First-principles data

With r2SCAN0, we obtain for BaSr2O3 [P-3m1] a computed least direct gap of 5.14 eV, a density of 5.47 g/cm³ and an energy above competing phases of 21 meV/atom.
With HSE06, we obtain for Bi₄O₄Se₃ [Amm2, orthorhombic] a computed least direct gap of 1.61 eV.
Calculations on BiMoO4 [P21/c] with HSE06 yield a computed least direct gap of 1.47 eV.
With HSE06, we obtain for AgCdGaTe3 [Cc] a computed least direct gap of 1.05 eV.
Calculations on LaBi₃Te₆ [P2₁/m, monoclinic] with HSE06 yield a computed least direct gap of 1.13 eV.
With HSE06, we obtain for Ca₃AlAs₃ [Pnma, orthorhombic] a computed least direct gap of 1.35 eV and a computed band gap with spin-orbit coupling of 1.26 eV.
Calculations on PbY2Te4 [P2/m] with HSE06 yield a computed least direct gap of 1.74 eV.
Calculations on Ag₂Ta₄O₁₁ [R3̄c, rhombohedral] with r2SCAN yield a computed least direct gap of 2.96 eV. Experimentally, it has a band gap of 3.9 eV (powder).
Calculations on Cu2O [Pn-3m] with HSE06 yield a computed least direct gap of 2.06 eV. Experimentally, it has a band gap of 2.16 eV.
With HSE06, we obtain for SbSe2 [C2/m] a computed least direct gap of 1.46 eV.
With HSE06, we obtain for MgTeO4 [P2/c] a computed least direct gap of 3.91 eV, a density of 5.44 g/cm³ and an energy above competing phases of -50 meV/atom.
Calculations on brownmillerite Sr₂ScGaO₅ with r2SCAN yield a computed least direct gap of 3.44 eV.